Cs2La2SSe3 [P3m1], As substituting for Se (site 2 of 3), 16.7% As by r2SCAN meta-GGA (remark: doubtful) => maximum atom-resolved spin moment 0.680 μB
lead cadmium sulfide (Pb4CdS5) [Immm, No. 71], (100) face, 8.2 Å slab by DFT (PBEsol) => VBM depth below vacuum 4.74 eV
La2NTe [P4/nmm, No. 129], (001) face, 9.3 Å slab by DFT (PBEsol) => E_surf 0.38 J/m^2
Cs2HgSnTe4 [I-42m], (100) surface, 4.5 Å film by HSE06 hybrid DFT => electron affinity (EA) 3.23 eV
rubidium potassium sodium antimonide (Rb4KNaSb2) [P-6m2, No. 187] by MS0 => calculated widest DOS gap near the Fermi level E_F 0.658 eV, calculated highest occupied to lowest unoccupied eigenvalue gap 0.658 eV
TaCo2Ni [R-3m], (0001) surface, 18.5 Å film by HSE06 hybrid DFT => net spin moment 0.40 μB per atom
intermetallic MgGa2 [P6_3/mmc, No. 194], (0001) face, 6.8 Å slab by optB88-vdW (remark: doubtful: the cells may differ in a second way, such as a distortion that only some of them made, so their differences needn't come from the stated change) => E_vac − E_F 3.73 eV
intermetallic Hf5TaRu6 [Immm, No. 71] by r2SCAN meta-GGA => calculated band gap E_g 0.00 eV
manganese sulfide (MnS2) [P6_3mc, No. 186], nanosheet, N = 2 layers by DFT-LDA => calculated band gap E_g 0.00 eV [experiment: bulk MnS2 (Pa-3): band gap = 2.0 eV (approximate value quoted from Zhou et al.)]
barium titanium sulfide (BaTiS4) [C2/c, No. 15], (110) face, 12.7 Å slab by optB86b-vdW => calculated band gap E_g 1.32 eV
intermetallic WMoRu5Co [Amm2, No. 38], palladium atom occupying a cobalt lattice site (Pd(Co)), 1 of 4 replaced by HSE06 hybrid DFT => average DOS within approximately ±0.4 eV of the Fermi level 0.541 states/eV per atom
L12 Al3Ti, mercury atom occupying an aluminum lattice site (Hg(Al)), 1 of 24 replaced by r2SCAN meta-GGA => average DOS within approximately ±0.4 eV of the Fermi level 0.504 states/eV per atom
Cd4SSe2Te [I-42m, No. 121], (100) face, 9.2 Å slab by r2SCAN meta-GGA (remark: doubtful: the cell's symmetry or starting geometry may have kept it from a lower structure) => electron affinity (EA) 4.13 eV
intermetallic Ta3Mo5 [I4/mmm, No. 139], (100) face, 11.2 Å slab by SevenNet-0 (machine-learned potential) => E_surf 2.46 J/m^2
HInO2 [P2_13, No. 198], cadmium atom occupying an indium lattice site (Cd(In)), 1 of 8 replaced by r2SCAN meta-GGA => lattice parameter a 5.359 Å, mean distance between the dopant and its 6 nearest neighbours 2.273 Å, change in average atomic volume 0.888 %
intermetallic Ti4TaAl5 [P4/mmm, No. 123], (101) face, 8.3 Å slab by HSE06 hybrid DFT (remark: doubtful: it includes the strain energy of another functional's geometry) => E_surf 2.25 J/m^2
intermetallic Mg8La [I4/mmm, No. 139] by r2SCAN meta-GGA => mean atomic volume 24.9 A^3/atom
intermetallic HfRhPdSn [F-43m, No. 216] by HSE06 hybrid DFT => calculated band gap E_g 0.00 eV
intermetallic SrHfPt [P4/nmm, No. 129], zirconium atom occupying a hafnium lattice site (Zr(Hf)), 1 of 8 replaced by DFT (PBEsol) => average DOS within approximately ±0.4 eV of the Fermi level 0.886 states/eV per atom
Al2BP2As [P3m1, No. 156] by GW (G0W0@PBE) => calculated widest DOS gap near the Fermi level E_F 1.738 eV, calculated highest occupied to lowest unoccupied eigenvalue gap 1.738 eV
titanium tantalum niobium oxide (Ti2TaNbO8) [Immm, No. 71] by SevenNet-0 (machine-learned potential) => ΔE_f -2.83 eV/atom
magnesium tin phosphide (MgSnP) [P4/nmm, No. 129], (100) face, 17.5 Å slab by r²SCAN+SOC (remark: doubtful: it includes the strain energy of another functional's geometry) => E_surf 0.51 J/m^2
α-SnO [P4/nmm, No. 129], thallium atom occupying a tin lattice site (Tl(Sn)), 5% Tl-doped by r²SCAN+rVV10 => lattice parameter a 3.785 Å, length of lattice vector c 4.780 Å, mean distance between the dopant and its 4 nearest neighbours 2.562 Å, change in average atomic volume -0.055 %
MgGeO3 ilmenite, arsenic atom occupying a germanium lattice site (As(Ge)), 1 of 8 replaced by r²SCAN+rVV10 => total spin moment per cell 1 μB, maximum atom-resolved spin moment 0.265 μB